Simulation summary

Within HSE06, a (101) film of Ga3Nb5 (~11 Å thick) is found to have a DOS near EF (about ±0.2 eV) of 0.620 states/eV per atom. The (0001) surface of TaSn2 (P6422) (14.8 Å film) was studied in HSE06 (remark: doubtful: it includes the strain energy of another functional's geometry), where its surface formation energy equals 1.4 J m-2. Within HSE06, the (010) surface of SnAg2SSe2 (Cmc2_1, #36) (film 3.6 angstroms in thickness) is found to have a valence band maximum below the vacuum level of 5.8 eV. The (010) surface of Zn4MgO5 (Immm, #71) (film 8.5 angstroms in thickness) was studied in HISS, where its electron affinity equals 2.6 eV. When Zn0.8Mg0.2O (P63mc) is measured, the electron affinity is 3.7 eV (film, UPS and UV-vis Tauc gap). A neutral N interstitial in Sr10Si10O (C2/m) (42-atom cell) was studied in r²SCAN, where its DOS near EF (about ±0.4 eV) equals 0.225 states/eV per atom. Within PBEsol, N replacing B (3-fold site) in Fe2CrMgB4 (Pmmm, #47) (substituted fraction x = 1/16) is found to have a substitutional energy of 3.4 eV. In5RbS8 (C2/m, #12) was studied in TASK, where its calculated largest energy gap near the Fermi level equals 2.694 eV and its calculated highest occupied to lowest unoccupied eigenvalue gap equals 2.694 eV. Within vdW-DF3-opt1, a neutral In interstitial in Ca2AgIn8 (P4/mmm) (44-atom cell, from the pure elements) (remark: doubtful: it includes the strain energy of another functional's geometry) is found to have a defect formation enthalpy ΔHf of 0.3 eV.